Relaxed structures from a DFT study of Au on Ba's site in BaTiO3 (R3m)

They can include metastable forms and reference structures, such as a clean host or a free molecule. Learned potentials proposed many of the starting structures, and made any amorphous part.

A periodic cell (AuBa11O36Ti12, charge +1), relaxed in r2SCAN with forces of up to 0.27 eV/Å left:
60
Lattice="-5.6797 6.5584 -4.6628 2.8399 8.198 4.6628 5.6797 6.5584 -4.6628" pbc="T T T"
Ba 0.035 9.853 -6.951
O 2.821 9.88 -6.961
O -2.86 9.84 -6.907
O -1.439 12.295 -6.906
O -0.009 14.771 -6.897
O 1.425 17.233 -6.894
O 1.41 12.311 -6.841
Ti 0.023 13.114 -6.006
Ti -2.72 8.306 -5.807
Ba 0.009 6.549 -4.637
O 2.798 6.544 -4.616
O -1.457 8.99 -4.596
O 1.384 9.019 -4.571
O 4.245 9.051 -4.613
O -0.02 11.409 -4.575
Ba -2.817 11.495 -4.614
Ba 2.872 11.469 -4.629
O 1.472 13.991 -4.58
O 4.242 13.978 -4.573
Ba 0.009 16.365 -4.605
O 2.846 16.44 -4.583
O -3.019 6.636 -4.529
Ti 5.692 9.736 -3.6
Ti 0.113 9.826 -3.504
Ti 2.91 14.697 -3.515
Ti -2.737 4.842 -3.366
Ba 0.198 13.013 -2.477
Ba 0.031 3.265 -2.277
O -1.445 5.744 -2.293
Ba -2.844 8.174 -2.306
Ba 2.877 8.181 -2.348
O 1.413 10.627 -2.278
O 2.862 13.119 -2.267
Ba 5.705 13.09 -2.296
O 1.376 5.769 -2.242
O -0.021 8.171 -2.244
O -1.481 10.723 -2.216
O 4.212 10.676 -2.219
O 1.34 15.595 -2.217
O 4.256 15.598 -2.25
Ti 0.073 6.54 -1.19
Ti -2.882 11.33 -1.157
Ti 5.763 16.249 -1.158
Ti 2.952 11.472 -1.148
Au -1.867 14.195 -0.769
Ba -0.001 9.853 0.007
O 1.408 2.564 0.09
O -0.03 4.93 0.072
O 1.415 7.385 0.066
O 4.2 7.418 0.126
O 2.824 9.845 0.081
O 4.22 12.298 0.068
O 6.997 12.257 0.104
O -1.565 12.421 0.145
O 1.325 12.353 0.063
Ti 2.81 8.221 1.062
Ti 5.798 13.126 1.12
O 1.322 9.072 2.338
O 2.724 6.659 2.505
O 4.114 9.065 2.496

A periodic cell (AuBa11O36Ti12, charge +3), relaxed in r2SCAN with forces of up to 0.21 eV/Å left:
60
Lattice="-5.6797 6.5584 -4.6628 2.8399 8.198 4.6628 5.6797 6.5584 -4.6628" pbc="T T T"
O 2.837 9.822 -6.902
Ba -0.044 9.853 -6.936
O -1.392 12.294 -6.871
O 1.442 12.285 -6.899
O 0.032 14.757 -6.877
O 1.436 17.268 -6.903
Ti 0.038 13.105 -6.015
Ti 2.63 8.295 -5.864
Ti -2.791 8.163 -5.685
O 4.521 8.72 -4.722
Ba -0.03 6.534 -4.633
O -2.818 6.567 -4.562
O -1.408 9.003 -4.598
O 1.505 8.964 -4.575
O 0.027 11.406 -4.559
Ba -2.826 11.503 -4.641
Ba 2.85 11.502 -4.65
O 1.444 13.948 -4.569
Ba -0.022 16.371 -4.626
O 2.834 16.428 -4.601
O -4.152 9.102 -4.505
O -1.44 13.954 -4.51
O 4.221 13.968 -4.545
O 1.414 18.753 -4.536
Ti 5.856 9.829 -3.517
Ti 2.807 14.649 -3.535
Ti -0.08 9.957 -3.436
Ba 2.909 8.168 -2.375
O 2.789 3.303 -2.272
Ba 0.001 3.355 -2.347
O 1.446 5.805 -2.316
Ba -2.82 8.181 -2.267
O -1.426 10.711 -2.296
O 1.413 10.665 -2.251
O 4.174 10.659 -2.267
O 2.794 13.127 -2.257
Ba 5.621 13.063 -2.331
Ba -0.059 13.159 -2.283
O -1.373 5.769 -2.229
O 0.008 8.179 -2.227
O 1.255 15.614 -2.24
O 4.234 15.583 -2.22
Ti 0.003 6.579 -1.277
Ti 2.813 11.451 -1.249
Ti -2.921 11.452 -0.978
O 6.089 14.711 -0.075
Ba -0.049 9.851 -0.012
O -0.012 4.816 0.087
O 1.442 7.362 0.088
O 2.839 9.844 0.078
O -1.419 12.285 0.083
O 1.358 12.326 0.086
O 4.327 12.385 0.064
Ti 2.829 8.193 0.974
Ti -0.076 13.129 1.083
Ti 5.684 12.988 1.212
O 1.367 9.068 2.293
O 2.703 6.828 2.685
O 3.986 9.027 2.716
Au 2.349 8.499 3.899

A periodic cell (AuBa11O36Ti12, charge -1), relaxed in r2SCAN with forces of up to 0.16 eV/Å left:
60
Lattice="-5.6797 6.5584 -4.6628 2.8399 8.198 4.6628 5.6797 6.5584 -4.6628" pbc="T T T"
O 2.824 9.879 -6.986
Ba 0.045 9.826 -6.946
O 1.389 12.309 -6.932
Ti 0.105 13.058 -5.795
Ti -2.762 8.125 -5.747
Ti 3.01 8.114 -5.721
O -2.863 6.599 -4.656
O -1.468 9.008 -4.66
O -0.024 11.513 -4.652
O 1.363 13.925 -4.667
O 2.812 16.438 -4.654
Ba 0.033 6.54 -4.611
O 2.795 6.593 -4.647
O 1.381 9.044 -4.605
O 4.218 9.04 -4.645
Ba -2.794 11.458 -4.615
Ba 2.883 11.47 -4.61
O 4.211 13.964 -4.617
Ba 0.038 16.378 -4.608
Ti -2.746 4.861 -3.42
Ti 2.996 4.89 -3.43
Ti 5.794 9.719 -3.435
Ti 0.106 9.779 -3.434
Ti 2.95 14.71 -3.424
Ba 0.055 3.257 -2.275
O 2.821 3.336 -2.334
O -1.47 5.732 -2.334
O 4.213 5.731 -2.29
O 1.378 5.776 -2.282
Ba -2.805 8.169 -2.289
O -0.03 8.24 -2.323
Ba 2.898 8.171 -2.273
O 5.664 8.241 -2.291
O 7.049 10.648 -2.328
O -1.473 10.687 -2.273
O 1.366 10.653 -2.326
O 4.206 10.679 -2.278
Ba 0.03 13.109 -2.279
Ba 5.73 13.093 -2.275
O 2.806 13.158 -2.328
O 1.374 15.603 -2.28
O 4.212 15.564 -2.331
Ti 0.11 6.499 -1.086
Ti -2.741 11.447 -1.093
Ti 2.954 11.426 -1.089
O 1.403 2.503 0.05
O -0.024 4.958 0
O 1.365 7.373 0.01
Ba 0.038 9.821 0.048
O 2.809 9.888 0.014
O -1.459 12.283 0.01
O 1.369 12.327 0.048
O 4.214 12.299 -0.003
O 7.056 12.304 0.047
Au -2.649 14.573 0.029
O 4.2 7.415 0.064
Ti 2.95 8.15 1.286
O 2.817 6.581 2.329
O 4.238 9.029 2.322
O 1.375 9.047 2.362

A periodic cell (AuBa11O36Ti12, atomic moments summing to 0.9 μB), relaxed in r2SCAN with forces of up to 0.19 eV/Å left:
60
Lattice="-5.6797 6.5584 -4.6628 2.8399 8.198 4.6628 5.6797 6.5584 -4.6628" pbc="T T T"
Ba 0.043 9.849 -6.958
O -2.846 9.844 -6.918
O 2.838 9.868 -6.941
O -1.445 12.295 -6.916
O 1.406 12.313 -6.859
O -0.007 14.771 -6.898
O 1.423 17.219 -6.897
Ti 0.058 13.12 -5.945
Ti -2.73 8.266 -5.817
Ba 0.014 6.557 -4.628
O 2.797 6.556 -4.606
O -1.455 9.009 -4.619
O 1.38 9.037 -4.574
O 4.244 9.042 -4.608
Ba -2.817 11.483 -4.624
O -0.023 11.456 -4.581
Ba 2.876 11.477 -4.625
O 1.42 13.96 -4.59
O 4.22 13.967 -4.576
Ba 0.004 16.383 -4.613
O 2.821 16.418 -4.593
O -2.898 6.611 -4.548
Ti 5.699 9.731 -3.582
Ti 2.995 4.955 -3.513
Ti 0.105 9.852 -3.497
Ti 2.896 14.705 -3.502
Ti -2.753 4.842 -3.42
Ba 0.088 13.073 -2.373
Ba 0.043 3.26 -2.287
O -1.432 5.732 -2.277
Ba -2.827 8.17 -2.315
O -0.022 8.178 -2.255
Ba 2.878 8.193 -2.322
O 1.379 10.645 -2.292
O 2.82 13.125 -2.271
Ba 5.7 13.095 -2.297
O 4.25 15.588 -2.26
O 1.381 5.767 -2.245
O -1.481 10.695 -2.234
O 4.202 10.676 -2.238
O 1.368 15.6 -2.242
Ti 0.066 6.535 -1.189
Ti -2.859 11.361 -1.172
Ti 5.772 16.284 -1.154
Ti 2.952 11.476 -1.129
Au -2.102 14.334 -0.559
Ba -0.004 9.835 0.018
O 4.215 12.293 0.043
O 1.402 2.531 0.083
O -0.014 4.917 0.074
O 1.404 7.389 0.058
O 4.196 7.413 0.096
O 2.801 9.841 0.06
O -1.478 12.322 0.129
O 1.359 12.33 0.075
O 7.024 12.283 0.091
Ti 2.852 8.196 1.105
O 2.746 6.593 2.415
O 1.339 9.06 2.364
O 4.185 9.071 2.398

A periodic cell (AuBa11O36Ti12, charge +2, atomic moments summing to 0.9 μB), relaxed in r2SCAN:
60
Lattice="-5.6797 6.5584 -4.6628 2.8399 8.198 4.6628 5.6797 6.5584 -4.6628" pbc="T T T"
O 2.81 9.845 -6.888
Ba -0.048 9.855 -6.931
O -1.399 12.297 -6.855
O 1.436 12.299 -6.898
O 0.027 14.774 -6.854
O 1.441 17.278 -6.897
Ti 0.035 13.114 -6.01
Ti 2.656 8.28 -5.88
Ti -2.804 8.149 -5.687
O 4.54 8.72 -4.711
Ba -0.026 6.534 -4.637
O -2.801 6.569 -4.558
O -1.394 9.003 -4.596
O 1.516 8.954 -4.577
O 0.035 11.41 -4.563
Ba -2.824 11.501 -4.64
Ba 2.848 11.483 -4.648
O 1.448 13.946 -4.56
Ba -0.019 16.367 -4.629
O 2.842 16.419 -4.599
O -4.136 9.117 -4.492
O -1.453 13.961 -4.487
O 4.226 13.963 -4.546
O 1.411 18.731 -4.526
Ti 5.848 9.825 -3.527
Ti 2.814 14.654 -3.53
Ti -0.081 9.949 -3.447
Ba 2.913 8.166 -2.395
Ba -0.025 3.325 -2.342
O 2.784 3.31 -2.27
O 1.439 5.797 -2.331
Ba -2.832 8.188 -2.272
O -1.418 10.699 -2.309
O 1.421 10.664 -2.251
O 4.184 10.67 -2.281
O 2.799 13.131 -2.255
Ba 5.642 13.09 -2.324
Ba -0.07 13.152 -2.276
O -1.375 5.769 -2.222
O 0.006 8.178 -2.229
O 1.252 15.616 -2.245
O 4.208 15.597 -2.212
Ti 0.008 6.573 -1.277
Ti 2.821 11.441 -1.248
Ti -2.938 11.46 -0.977
O 6.091 14.699 -0.07
Ba -0.043 9.853 -0.014
O -0.005 4.823 0.084
O 1.456 7.347 0.061
O 2.864 9.839 0.051
O -1.408 12.272 0.089
O 1.364 12.323 0.093
O 4.325 12.372 0.063
Ti 2.797 8.205 1
Ti -0.077 13.119 1.084
Ti 5.681 12.995 1.212
O 1.285 9.102 2.179
O 2.707 6.824 2.702
O 3.999 9.041 2.733
Au 2.364 8.491 3.928

A periodic cell (AuBa11O36Ti12, charge +3), relaxed in r2SCAN with forces of up to 0.17 eV/Å left:
60
Lattice="-5.6797 6.5584 -4.6628 2.8399 8.198 4.6628 5.6797 6.5584 -4.6628" pbc="T T T"
O -0.042 12.493 -7.873
O 1.212 12.422 -7.079
Ba 0.034 9.86 -6.997
O 1.48 17.282 -6.885
O 2.819 9.812 -6.838
O -2.877 9.854 -6.792
Ti -2.702 8.257 -5.798
Ti 0.039 13.369 -5.652
O -0.077 11.469 -4.686
Ba 2.84 11.486 -4.65
O -2.676 6.454 -4.567
Ba 0.006 6.592 -4.632
O -1.494 9.031 -4.556
O 1.307 9.051 -4.557
O -1.492 13.845 -4.577
O 1.386 13.919 -4.597
O 2.837 16.368 -4.566
O 2.809 6.497 -4.548
O -4.464 8.609 -4.511
O 4.168 9.012 -4.544
O 4.216 13.924 -4.54
Ti 0.017 9.928 -3.572
Ti 5.521 9.787 -3.479
Ti 2.977 14.813 -3.46
Ba -0.012 3.27 -2.264
Ba -2.846 8.22 -2.302
Ba 2.78 8.196 -2.336
O 1.382 10.672 -2.297
O 4.201 10.66 -2.28
O -1.486 10.757 -2.252
Ba -0.039 13.139 -2.272
Ba 5.71 13.101 -2.295
O 1.355 15.619 -2.25
O 4.213 15.56 -2.254
O -1.414 5.718 -2.193
O 1.46 5.749 -2.213
O -0.028 8.139 -2.204
O 2.794 13.091 -2.241
O 5.596 8.311 -2.055
O -2.854 13.33 -1.808
Ti -0.015 6.546 -1.253
Ti 2.779 11.511 -1.264
Ti 5.763 16.411 -1.186
Ti -2.859 11.448 -1.112
Au -2.379 14.924 -0.454
Ba -0.015 9.827 -0.013
O 0.028 4.755 0.122
Ba 2.764 4.897 0.101
O 2.833 9.753 0.076
Ba 5.66 9.883 0.089
O -1.31 12.212 0.137
O 1.453 12.221 0.076
O 4.205 12.269 0.053
O 1.431 7.328 0.159
O 6.97 12.209 0.181
Ti 0.065 13.056 1.031
Ti 5.543 13.061 0.985
Ti 2.725 8.252 1.107
O 1.322 9.076 2.34
O 4.152 9.005 2.495

A periodic cell (AuBa11O36Ti12, atomic moments summing to 0.9 μB), relaxed in r2SCAN with forces of up to 0.20 eV/Å left:
60
Lattice="-5.6797 6.5584 -4.6628 2.8399 8.198 4.6628 5.6797 6.5584 -4.6628" pbc="T T T"
Ba -0.057 9.872 -6.967
O 1.468 12.298 -6.97
O -2.867 9.82 -6.893
O 2.816 9.83 -6.949
O -1.39 12.265 -6.882
O -0.015 14.774 -6.843
Ti 2.714 8.295 -5.876
Ti -0.124 13.183 -5.869
O 3.202 6.547 -4.618
Ba -0.043 6.573 -4.634
Au 5.31 7.189 -4.626
O -4.413 8.734 -4.639
O -1.443 9.029 -4.579
O 1.452 8.95 -4.646
O 4.242 9.091 -4.63
O 0.04 11.411 -4.595
Ba 2.798 11.518 -4.632
O -1.381 13.874 -4.634
O 1.462 13.94 -4.584
O 2.871 16.332 -4.579
O 1.458 18.747 -4.632
Ti 2.795 4.941 -3.451
Ti -3.015 5.021 -3.518
Ti -0.143 9.888 -3.507
Ti 2.736 14.796 -3.516
Ti 5.655 9.994 -3.404
O 1.506 5.768 -2.369
O -1.361 15.571 -2.354
Ba -0.031 3.321 -2.325
O -1.374 5.757 -2.263
Ba -2.9 8.222 -2.316
O 0.014 8.17 -2.267
Ba 2.812 8.236 -2.307
O -4.237 10.639 -2.335
O -1.382 10.649 -2.317
O 1.469 10.67 -2.269
O 4.321 10.689 -2.329
O -2.849 13.087 -2.278
Ba -0.049 13.134 -2.325
O 2.858 13.102 -2.262
Ba 5.678 13.193 -2.271
O 1.425 15.577 -2.289
O 4.295 15.566 -2.24
Ti -0.106 6.637 -1.17
Ti 2.715 11.54 -1.168
Ti -0.126 16.337 -1.21
Ti -2.894 11.65 -1.114
O 0.073 4.874 0.038
Ba 2.821 4.958 0.021
O -1.374 7.347 0.036
O 1.468 7.391 0.037
O 2.904 9.827 0.024
Ba -0.042 9.859 0
Ba 5.645 9.867 0.022
O -1.401 12.283 0.035
O 1.463 12.27 0.02
O 0.065 14.708 0.027
O 4.351 12.389 0.056
Ti 2.734 8.278 1.156
O 1.44 9.07 2.232

A periodic cell (AuBa11O36Ti12, charge -1), relaxed in r2SCAN with forces of up to 0.18 eV/Å left:
60
Lattice="-5.6797 6.5584 -4.6628 2.8399 8.198 4.6628 5.6797 6.5584 -4.6628" pbc="T T T"
Ba -0.019 9.854 -6.998
O -2.855 9.842 -6.911
O 2.815 9.822 -6.893
O -1.421 12.316 -6.888
O 1.405 12.325 -6.889
O -0.01 14.779 -6.896
O 1.438 17.246 -6.899
Ti -0.013 13.13 -5.977
Ba -0.015 6.575 -4.662
Ba 2.826 11.489 -4.653
O 2.809 6.548 -4.571
O -2.829 6.576 -4.589
O 1.383 9.048 -4.566
O -1.403 9.055 -4.56
O 4.259 9.056 -4.579
O -0.011 11.471 -4.572
O 1.431 13.974 -4.577
O 4.218 13.973 -4.565
O 2.831 16.399 -4.565
Ti 5.672 9.779 -3.607
Ti -0.017 9.856 -3.578
Ti 2.813 14.772 -3.574
Ba -0.031 3.287 -2.326
Ba -2.866 8.22 -2.343
Ba 2.833 8.204 -2.348
O -2.855 13.121 -2.25
Ba -0.033 13.14 -2.331
Ba 5.67 13.128 -2.318
O -1.41 15.614 -2.266
O -1.41 5.782 -2.229
O 1.383 5.773 -2.24
O -0.014 8.194 -2.23
O -1.459 10.701 -2.235
O 1.423 10.689 -2.234
O 4.207 10.691 -2.235
O 2.817 13.115 -2.236
O 1.371 15.61 -2.245
O 4.267 15.601 -2.234
Ti -0.015 6.566 -1.239
Ti -2.867 11.513 -1.238
Ti 2.824 11.484 -1.238
Ti -0.068 16.368 -1.231
Ti 5.681 16.386 -1.233
Au 8.372 14.71 -0.13
Ba 2.819 4.93 0.007
Ba -0.018 9.861 0.009
Ba 5.663 9.852 0.002
O 1.41 2.514 0.071
O -0.014 4.904 0.1
O 1.427 7.409 0.093
O 4.208 7.423 0.085
O 2.818 9.834 0.095
O -1.412 12.323 0.086
O 1.362 12.345 0.096
O 4.266 12.327 0.094
O 7.055 12.309 0.078
Ti 2.819 8.203 1.101
Ti 5.687 13.118 1.095
Ti -0.072 13.157 1.067
O 1.376 9.05 2.402

A periodic cell (AuBa11O36Ti12, atomic moments summing to 0.9 μB), relaxed in r2SCAN with forces of up to 0.17 eV/Å left:
60
Lattice="-5.6797 6.5584 -4.6628 2.8399 8.198 4.6628 5.6797 6.5584 -4.6628" pbc="T T T"
O -2.831 9.855 -6.985
O 2.847 9.858 -6.978
Ba 0.048 9.83 -6.945
O 1.408 12.277 -6.851
Ti -2.761 8.231 -5.832
Ti 0.113 13.051 -5.762
Ti 2.999 8.107 -5.74
O -1.501 8.968 -4.654
O -3.086 6.591 -4.635
Ba 0.031 6.551 -4.616
O 2.782 6.598 -4.622
O 1.377 9.05 -4.608
O 4.229 9.038 -4.632
Ba -2.809 11.474 -4.625
O -0.053 11.508 -4.628
Ba 2.884 11.47 -4.599
O 1.361 13.938 -4.642
O 4.205 13.98 -4.618
Ba 0.021 16.385 -4.619
O 2.799 16.462 -4.637
Ti 5.734 9.672 -3.48
Ti -2.717 4.842 -3.379
Ti 3.005 4.973 -3.446
Ti 0.121 9.782 -3.424
Ti 2.951 14.695 -3.421
Ba 0.065 3.264 -2.287
O -1.457 5.747 -2.345
O 4.207 5.738 -2.279
O 1.392 5.768 -2.283
Ba -2.823 8.144 -2.312
O -0.026 8.237 -2.324
Ba 2.897 8.183 -2.265
O 5.68 8.239 -2.307
O -1.476 10.674 -2.256
O 1.367 10.653 -2.328
O 4.217 10.678 -2.274
O 7.081 10.67 -2.283
Ba 0.035 13.104 -2.285
Ba 5.727 13.096 -2.285
O 2.817 13.159 -2.326
O 4.219 15.569 -2.32
O 1.36 15.583 -2.248
Ti -2.837 11.354 -1.183
Ti 0.117 6.508 -1.089
Ti 2.969 11.43 -1.084
O 1.378 2.536 0.043
O -0.031 4.977 0.002
O 1.362 7.391 0.006
Ba 0.029 9.82 0.04
O 2.793 9.901 0.014
O -1.475 12.334 0.041
O 4.233 12.298 -0.003
O 1.364 12.354 0.05
O 7.121 12.433 0.047
Au -2.384 14.301 -0.033
O 4.209 7.431 0.053
Ti 2.955 8.15 1.268
O 2.826 6.575 2.3
O 4.225 9.045 2.302
O 1.372 9.039 2.385

A periodic cell (AuBa25O78Ti26, charge +1), relaxed in r2SCAN:
130
Lattice="-2.8399 11.4772 -4.6628 -8.5196 -1.6396 -9.3255 -5.6797 6.5584 9.3255" pbc="T T T"
O -9.897 4.136 -11.548
O -9.929 9.024 -11.461
Ti -11.344 9.814 -10.635
Ba -8.5 8.191 -9.252
O -8.517 3.307 -9.249
O -9.947 5.76 -9.209
O -11.353 8.164 -9.199
O -12.789 10.658 -9.217
O -9.887 10.69 -9.198
O -7.098 10.661 -9.204
O -14.169 13.059 -9.232
Ti -8.506 1.484 -8.223
Ti -11.322 6.566 -8.219
Ti -8.488 11.469 -8.226
Ba -8.501 4.903 -6.964
Ba -11.32 9.829 -6.981
O -8.505 0.015 -6.889
O -9.956 2.468 -6.891
O -7.053 2.485 -6.862
O -11.348 4.883 -6.864
O -5.659 4.896 -6.876
O -12.797 7.396 -6.864
O -9.9 7.384 -6.862
O -7.102 7.383 -6.866
O -8.497 9.805 -6.871
Ba -5.649 9.827 -6.945
O -12.711 12.28 -6.871
O -9.925 12.298 -6.86
Ti -11.317 3.259 -5.912
Ti -5.667 3.269 -5.898
Ti -8.467 8.205 -5.871
Ti -11.278 13.087 -5.87
Ba -8.473 1.621 -4.649
O -9.867 4.106 -4.561
Ba -11.315 6.548 -4.628
Ba -5.664 6.542 -4.623
O -12.75 9.027 -4.553
Ba -14.169 11.464 -4.617
Ba -8.476 11.464 -4.63
O -5.679 11.468 -4.583
O -5.65 1.621 -4.535
O -7.084 4.111 -4.536
O -4.196 4.128 -4.542
O -8.494 6.528 -4.524
O -9.953 9.032 -4.536
O -7.067 9.037 -4.544
O -4.32 8.968 -4.544
O -11.343 11.455 -4.538
O -9.918 13.928 -4.532
O -12.845 13.986 -4.548
O -15.723 14.052 -4.482
Ti -8.447 4.92 -3.553
Ti -11.328 9.837 -3.558
Ti -5.577 9.863 -3.589
Ti -2.81 4.799 -3.478
Ti -14.08 14.675 -3.34
Ba -11.124 3.15 -2.45
Ba -5.634 3.258 -2.29
Ba -14.177 8.161 -2.278
Ba -8.453 8.22 -2.311
Ba -2.826 8.196 -2.29
Ba -11.315 13.091 -2.284
Ba -5.648 13.094 -2.328
O -14.194 13.15 -2.264
O -4.205 0.845 -2.2
O -8.468 3.234 -2.206
O -2.815 3.308 -2.245
O -9.992 5.735 -2.19
O -7.072 5.742 -2.209
O -4.268 5.755 -2.214
O -11.347 8.168 -2.226
O -5.665 8.16 -2.194
O -4.244 10.648 -2.214
O -12.792 10.678 -2.214
O -9.905 10.661 -2.209
O -7.113 10.687 -2.199
O -8.505 13.093 -2.195
O -12.778 15.583 -2.249
O -12.879 5.784 -2.124
Ti -2.747 1.531 -1.192
Ti -5.639 6.56 -1.226
Ti -8.487 11.476 -1.227
Ti -11.221 6.662 -1.14
Ti -14.188 11.344 -1.14
Au -13.171 4.343 -0.744
Ba -8.48 4.904 0.034
Ba -2.829 4.902 0.032
Ba -5.65 9.83 0.018
Ba -11.336 9.853 0.046
Ba -8.481 14.74 0.044
O -4.28 2.479 0.137
O -1.4 2.506 0.083
O -5.677 4.881 0.128
O -9.93 7.358 0.094
O -7.124 7.386 0.135
O -4.227 7.381 0.128
O -12.765 7.484 0.115
O -8.509 9.789 0.13
O -12.743 12.32 0.109
O -9.949 12.311 0.129
O -7.067 12.296 0.138
O -11.352 14.73 0.111
O -11.495 4.988 0.174
Ti -5.639 3.268 1.112
Ti -11.346 13.11 1.102
Ti -5.636 13.077 1.09
Ti -8.438 8.229 1.157
Ba -5.639 6.552 2.347
Ba -11.354 6.558 2.375
O -9.944 9.021 2.443
O -7.079 9.011 2.439
Ba -8.502 11.455 2.372
O -9.897 13.96 2.431
O -7.129 4.107 2.464
O -4.236 4.109 2.46
O -8.512 6.512 2.456
O -5.667 11.447 2.451
O -7.112 14.005 2.469
O -8.605 16.488 2.546
Ti -8.454 4.933 3.474
Ti -5.631 9.851 3.452
Ti -8.537 14.598 3.532
Ba -8.518 8.191 4.693
O -8.486 13.149 4.746
O -7.071 5.725 4.76
O -4.275 5.751 4.836
O -5.654 8.168 4.774
O -7.101 10.675 4.779
Ti -5.68 6.575 5.741
O -7.156 7.424 7.026

A periodic cell (AuBa25O78Ti26, charge +3), relaxed in r2SCAN with forces of up to 0.10 eV/Å left:
130
Lattice="-2.8399 11.4772 -4.6628 -8.5196 -1.6396 -9.3255 -5.6797 6.5584 9.3255" pbc="T T T"
O -9.93 4.115 -11.559
O -9.903 9.008 -11.524
Ti -11.329 9.823 -10.65
Ba -8.513 8.191 -9.297
O -8.551 3.167 -9.211
O -9.95 5.739 -9.203
O -11.341 8.163 -9.209
O -12.809 10.688 -9.213
O -9.893 10.675 -9.219
O -7.087 10.673 -9.221
O -14.196 13.105 -9.222
Ti -8.344 1.629 -8.156
Ti -11.342 6.569 -8.235
Ti -8.566 11.477 -8.223
Ba -8.518 4.916 -6.983
Ba -5.731 9.797 -6.97
Ba -11.352 9.852 -6.993
O -8.483 -0.014 -6.869
O -9.983 2.423 -6.935
O -7.091 2.468 -6.889
O -11.362 4.88 -6.866
O -5.668 4.89 -6.871
O -12.818 7.41 -6.883
O -9.924 7.392 -6.871
O -7.132 7.392 -6.876
O -8.525 9.816 -6.882
O -12.766 12.325 -6.886
O -9.963 12.323 -6.89
Ti -11.33 3.244 -5.916
Ti -5.64 3.301 -5.877
Ti -8.535 8.192 -5.896
Ti -11.405 13.138 -5.889
O -5.274 11.43 -4.705
Ba -8.515 1.638 -4.633
O -9.913 4.105 -4.568
O -4.241 4.115 -4.552
Ba -5.714 6.533 -4.644
Ba -11.33 6.58 -4.649
O -12.765 9.04 -4.574
Ba -14.181 11.503 -4.642
O -11.35 11.451 -4.556
Ba -8.565 11.464 -4.635
O -12.788 13.952 -4.557
O -9.861 13.962 -4.55
O -5.668 1.616 -4.545
O -7.137 4.114 -4.548
O -8.522 6.546 -4.537
O -4.275 8.913 -4.482
O -9.964 9.033 -4.543
O -7.028 9.108 -4.547
O -15.587 13.926 -4.53
Ti -8.546 4.902 -3.575
Ti -2.821 4.917 -3.552
Ti -11.367 9.85 -3.572
Ti -14.276 14.806 -3.584
Ti -5.595 9.708 -3.486
Ba -11.393 3.306 -2.258
Ba -5.741 3.298 -2.315
Ba -8.515 8.206 -2.324
Ba -2.807 8.205 -2.283
Ba -14.169 8.265 -2.314
O -7.083 10.732 -2.272
Ba -11.378 13.121 -2.321
Ba -5.612 13.088 -2.329
O -4.231 0.837 -2.196
O -8.532 3.272 -2.219
O -2.836 3.282 -2.215
O -10.071 5.736 -2.232
O -7.081 5.776 -2.199
O -4.292 5.766 -2.231
O -11.404 8.128 -2.224
O -5.683 8.21 -2.227
O -4.224 10.649 -2.203
O -12.796 10.668 -2.222
O -9.893 10.675 -2.225
O -14.191 13.07 -2.201
O -8.502 13.113 -2.234
O -12.723 15.599 -2.203
O -13.053 5.732 -1.927
Ti -8.485 11.502 -1.261
Ti -3.021 1.755 -1.171
Ti -5.67 6.516 -1.212
Ti -14.194 11.497 -1.24
Ti -11.287 6.626 -1.091
O -1.152 2.151 -0.046
Ba -8.533 4.916 0.024
Ba -2.828 4.969 0.042
Ba -11.319 9.883 0.007
Ba -5.649 9.854 0.019
Ba -8.512 14.726 0.03
O -4.161 2.425 0.109
O -11.33 4.902 0.128
O -5.645 4.897 0.092
O -9.923 7.377 0.072
O -7.116 7.398 0.12
O -4.229 7.392 0.11
O -8.494 9.804 0.097
O -12.753 12.293 0.118
O -9.952 12.326 0.12
O -7.073 12.321 0.105
O -11.349 14.727 0.101
O -12.676 7.451 0.172
Ti -8.443 8.242 1.116
Ti -11.358 13.125 1.084
Ti -5.653 13.132 1.066
Ti -5.775 3.339 1.204
Ba -5.66 6.573 2.331
Ba -8.51 11.505 2.334
O -7.068 4.102 2.407
O -4.237 4.114 2.446
Ba -11.339 6.544 2.368
O -8.5 6.526 2.448
O -9.968 9.037 2.439
O -7.097 9.032 2.428
O -5.702 11.473 2.449
O -7.18 14.07 2.448
O -9.908 14.02 2.453
O -8.65 16.64 2.742
Ti -5.653 9.877 3.421
Ti -8.583 4.949 3.463
Ti -8.541 14.702 3.566
Ba -8.553 8.22 4.641
O -8.515 13.112 4.746
O -7.053 5.731 4.783
O -4.268 5.751 4.848
O -5.662 8.182 4.774
O -7.142 10.676 4.779
Ti -5.673 6.568 5.674
O -7.156 7.423 6.982
Au -6.16 6.845 8.597
